DFT results

HSE06 gives a Cd dopant on an Ag site (Cd_Ag) (11-fold site) in Ag₆Al₄Y (P-6m2, hexagonal) (sublattice concentration 1/18) a density of states within about 0.4 eV of the Fermi energy of 0.260 states/eV per atom.

PBEsol gives manganese distannide (I4/mcm, tetragonal) a density of states within about 0.4 eV of the Fermi energy of 0.616 states/eV per atom, a spin polarization ratio near the Fermi energy of -25.13 % and a maximum local spin moment of 2.260 Bohr magnetons. In experiments on it, the ordered moment is 2.33 μB (for Mn, neutron diffraction).

vdW-DF gives a neutral Cu interstitial in MnIn2SnO6 (R-3) (30-atom cell) (remark: not the ground state) a density of states within about 0.4 eV of the Fermi energy of 0.065 states/eV per atom, a spin polarization ratio near the Fermi energy of -25.78 %, a total magnetization of the cell of 14.92 Bohr magnetons and a maximum local spin moment of 4.475 Bohr magnetons.

HSE03 predicts that neutral Pt on the Ga site (Pt_Ga) in GaPt₄Sn (P4/mmm, tetragonal) (24-atom simulation cell) has a density of states within about 0.4 eV of the Fermi energy of 0.406 states/eV per atom.

HSE06 predicts that AlPd (P2₁3, cubic) (remark: doubtful) has a density of states within about 0.4 eV of the Fermi energy of 0.184 states/eV per atom.

LDA gives a neutral Zr vacancy (site 1 of 2) in MgZr6Sn (P-6m2) (24-atom cell) a density of states within about 0.4 eV of the Fermi energy of 1.062 states/eV per atom.

PBEsol predicts that a vanadium dopant on a Mn site in Co₃FeMnNi₃ (Pmmm, orthorhombic) (sublattice concentration 1/4) (remark: doubtful) has a density of states within about 0.4 eV of the Fermi energy of 1.147 states/eV per atom, a spin polarization ratio near the Fermi energy of -7.39 %, a total magnetization of the cell of 37.63 Bohr magnetons and a maximum local spin moment of 2.741 Bohr magnetons.

r2SCAN predicts that a neutral V-on-Mo antisite in V2MoCr (P4/mmm) (32-atom cell) has a density of states within about 0.4 eV of the Fermi energy of 0.972 states/eV per atom.